Simulation summary

HSE12 gives orthorhombic LaLuNi2Sn (Cmmm) a density of states N(E) averaged over approximately EF ± 0.4 eV of 0.356 states/eV per atom.
r2SCAN gives tetragonal TiIr2Ga (I4/mmm) an average volume per atom of 14.3 A^3/atom.
HSE06 predicts that a neutral arsenic interstitial in monoclinic InGa7P7As (Cm) (32 atoms per supercell) has a displacement d_max of the most displaced host atom of 0.824 Å.
vdW-DF2 gives a (101) slab of scheelite YNbO4 (14.0-Å-thick slab) (remark: doubtful: the cells may differ in a second way, such as a distortion that only some of them made, so their differences needn't come from the stated change) a computed E_gap of 3.61 eV. Experiment gives YNbO4 (C2/c) an optical gap of 4.4 eV (at an unstated temperature, from Tauc plots of transmittance, on a single crystal).
r²SCAN+D3(BJ) predicts that the neutral zinc vacancy (site 5 of 5) in trigonal CdZn5SSe5 (P3m1) (36-atom host supercell, chemical potentials taken from the elemental phases) has an E_f of 3.97 eV.
r2SCAN predicts that iron at the platinum position (site 2 of 5) in tetragonal VPt12Pd3 (P4/mmm) (4.17% Fe doping) has a spin polarization near EF of 1.24 %, a total spin magnetic moment of the cell of 10.54 μB and a highest spin magnetic moment among all atomic sites of 3.606 μB.
PBEsol predicts that a (100) slab of orthorhombic Ni2AuZn (Pmmn) (6.4-Å-thick slab) has a density of states N(E) averaged over approximately EF ± 0.2 eV of 1.253 states/eV per atom.
r²SCAN+SOC gives tetragonal Rb4HfTe4 (I-42m) (remark: doubtful) a hole eff. mass (directional harmonic avg.) of 2.151 m₀.